Simulation summary

TiCrB4 [Pbam] | r2SCAN | volumetric mass density 4.71 g/cm³ | decomposition energy (negative if stable) 141 meV atom⁻¹ | cohesive energy Ec 6.08 eV/atom | D(EF) 0.40 per eV per atom
Cs3NiO4 [I-42m] | r2SCAN | maximum local magnetic moment 2.12 μB | saturation magnetization 0.00 T | energy gain of the FM state over the most stable alternative spin configuration -3.3 meV per magnetic atom
sodium lutetium double tungstate [I4̄, #82] | PBEsol | volumetric mass density 7.90 g/cm³
LaFeNi₈Zn₄ [I4/mcm, #140] | r2SCAN | net magnetic moment μ 0.36 μ_B/atom
uranium dinitride [Pnma, #62] | r2SCAN | volume 11.8 Å³ per atom; vs measured: UN2 (Fm-3m): volume 12.48 Å³/atom (diffraction)
Ti₃Sn [Pm3̄m, #221] | PBE | E_f -0.26 eV/atom
Li3AgO2 [Ibam] | r2SCANh | volume 10.4 Å³ per atom
LaOsGe [P4/nmm, #129] | PBE | net magnetic moment μ 0.00 μ_B/atom